First-principles data

| compound | space group | system | lab value | method | remark | average volume per atom [Å^3/atom] |
|---|---|---|---|---|---|---|
| In₂ZnHf | C2/m, No. 12 | - | - | DFT-r2SCAN | - | 19.7 |
| Hf4GaPC2 | P-6m2 | - | - | PET-MAD-S 1.6 (machine-learned potential) | - | 15.6 |
| HfCd₂O₄ | C2/m, No. 12 | +2.25% isotropic strain within the (001) plane | - | DFT-r2SCAN | - | 14.0 |
| Sr₄GeS₅ | I4, No. 79 | at 2 GPa | - | PET-OMat-S (machine-learned potential) | - | 25.8 |
| CsScO2 | P4/nmm | - | - | DFT-r2SCAN | - | 19.4 |
| Pt₂CaBaO₆ | Amm2, No. 38 | - | - | r²SCAN+D3(BJ)-ATM | - | 12.5 |
| AlRbCs₂F₆ | Fm-3m, No. 225 | - | - | vdW-DF-cx | - | 18.2 |
| RuAgZn2 | P4/mmm | - | - | DFT-HSE06 | - | 14.3 |
| D022 Al₃Ta | I4/mmm, No. 139 | -0.5% isotropic strain within the (100) plane | unstrained Al3Ta (I4/mmm): volume 15.75 Å³/atom (293 K, diffraction) | DFT-r2SCAN | - | 15.5 |
| AgAu₂Cu₂ | C2/c, No. 15 | -0.75% isotropic strain within the (001) plane | - | DFT-PBEsol | - | 14.7 |
| Hf₂GeN | P6₃/mmc, No. 194 | +2.4% isotropic strain within the (0001) plane | - | r²SCAN-L | - | 15.6 |
| orthorhombic Cu₂GeSe₃ | - | -0.5% isotropic strain within the (010) plane | unstrained Cu2GeSe3 (Cc): volume 21.48 Å³/atom (293 K, diffraction) | HSE12s | - | 21.8 |
| AlHf₂Si₂ | Immm, No. 71 | +0.8% isotropic strain within the (010) plane | - | r²SCAN+SOC | - | 16.7 |
| SnClI | C2/m, No. 12 | - | - | r²SCAN+rVV10 | - | 35.0 |
| Cu3VO3Te | R3m | - | - | DFT-r2SCAN | - | 16.8 |
| MgAgVO4 | I-4 | - | - | DFT-r2SCAN | - | 15.3 |
| Al₂Cu₂Ag | Cm, No. 8 | - | - | DFT-PBEsol | - | 13.7 |
| Hf2Pd3Ag | P4mm | +1% uniaxial strain along [001] | - | DFT-r2SCAN | - | 17.3 |
| HfFe5S6 | P-31m | - | - | PET-OMat-S (machine-learned potential) | not the ground state | 14.1 |
| Pb₅Sn₃ | P-43m, No. 215 | - | - | PET-MAD-S 1.6 (machine-learned potential) | - | 39.0 |
| GaRh₂YBC | Fmm2, No. 42 | - | - | DFT-r2SCAN | - | 14.5 |
| Zr₄Ti₂B₃C | C2, No. 5 | - | - | r²SCAN+SOC | - | 15.4 |
| NaSiH | P2₁/m, No. 11 | - | - | OFR2 | - | 16.2 |
| IrCuS₂ | P2₁/m, No. 11 | - | - | r²SCAN+rVV10 | - | 18.1 |